Ca4Bi6O13 (Amm2): calculated and measured properties

Band gap. Calculations give 3.31 eV with GW (G₀W₀@r2SCAN), 3.40 eV with HISS, 1.83 eV with LDA, 2.27 eV with r2SCAN, 2.21 eV with r2SCAN+rVV10, 3.65 eV with DD-r2SCANH, 2.30 eV with r2SCAN+D3(BJ), 1.81 eV with PBEsol, 2.94 eV with TASK, 1.97 eV with MS-PBEl and 2.90 eV with HSE06. In the lab it is 2.82 eV (powder, diffuse reflectance).